Simulation summary

Compound & Space group & Case & Functional & Theoretical smallest direct gap [eV] & experimental value \\
\hline
AlBN$_2$ & Amm2, #38 & at p = 4 GPa & HSE06@PBE & 4.168 & - \\
ZnSnN2 & R3m & on the lattice of ZnGeN2 & PBE0 & 0.799 & - \\
ordered Ge$_{0.5}$Si$_{0.5}$O$_2$ & Cmmm, #65 & under uniaxial strain of +3% in the [010] direction & HSE06 & 4.408 & - \\
Si$_2$As$_3$PO$_{14}$ & P1, #1 & - & HSE06@PBE & 4.707 & - \\
Si$_2$GeO$_6$ & C222, #21 & +2% (001) biaxial strain & GLLB-SC & 8.140 & - \\
Ga$_2$InN$_3$ & P$\bar{3}$m1, #164 & - & PBEsol & 0.297 & - \\
ordered GaP$_{0.75}$As$_{0.25}$ & Amm2, #38 & - & MS2 & 1.622 & - \\
TiO2(B) & C2/m & - & HSE06 & 4.468 & TiO2 (anatase, I41/amd): smallest direct gap 3.98 eV (experiment quoted from earlier work) \\
AlB$_3$N$_4$ & Pmm2, #25 & at p = 4 GPa & HSE06@PBE & 3.906 & - \\
MgGa$_2$GeN$_4$ & I$\bar{4}$, #82 & ε$_{biax}$ = +1.5% in the (001) plane, all other strains zero & GLLB-SC & 3.192 & - \\
Mo$_4$S$_6$TeSe & - & 2D form & GFN1-xTB (tight binding) & 1.419 & - \\
ordered CdS$_{0.25}$Se$_{0.75}$ & P3m1, #156 & - & r2SCAN & 1.121 & - \\
Li$_2$NbTaO$_6$ & R3, #146 & - & HSE06@PBE & 6.016 & - \\
phoenicochroite (CrPb$_2$O$_5$) & - & - & revTPSS & 1.985 & - \\
ordered Ge$_{1.5}$Si$_{1.5}$N$_4$ & C2, #5 & -1% (100) biaxial strain & HSE06@PBE & 4.644 & - \\
MgZn2Te3 & P3m1 & - & PBE & 1.281 & - \\